Simulation summary

r²SCAN+U predicts that Br6Ce2Na (P-31m) has a theoretical band gap Eg of 0.22 eV.
HSE06 predicts that K2O12PtPu3 (P1) has a theoretical band gap Eg of 2.12 eV.
GW (G₀W₀@r²SCAN) predicts that lithium peroxide (P-62m) has a theoretical band gap Eg of 6.16 eV. As measured, Li2O2 (P63/mmc) has an optical gap of 3.0 eV (powder, 295 K, UV/Vis diffuse reflectance).
HSE06 gives Li2AuSb (F-43m) a theoretical band gap Eg of 0.00 eV.
HSE06 predicts that 12R-lead iodide (R-3m) has a theoretical band gap Eg of 2.94 eV. Experiment gives PbI2 (hexagonal, P-3m1) a band gap of 2.32 eV (298 K).
HSE06 predicts that Na7NbP4 (Pmn21) has a theoretical band gap Eg of 1.90 eV.
r²SCAN gives CeRh2Si2 (I4/mmm) a theoretical band gap Eg of 0.00 eV. Experimentally, CeRh2Si2 (I4/mmm) has a band gap of 0 eV (a metal, no gap).
HSE06 gives CaPbMgCl6 (P-31c) a theoretical band gap Eg of 5.22 eV.
HSE06 predicts that silver pyrosulfate (P-1) has a theoretical band gap Eg of 4.20 eV.
HSE06 gives Ni3Fe2V(PO4)6 (R3) a theoretical band gap Eg of 0.00 eV.
r²SCAN predicts that FeCo2Ir9 (P4/mmm) has a theoretical band gap Eg of 0.00 eV.
r²SCAN+rVV10 gives AgCl6K2Sb (P-1) a theoretical band gap Eg of 2.04 eV.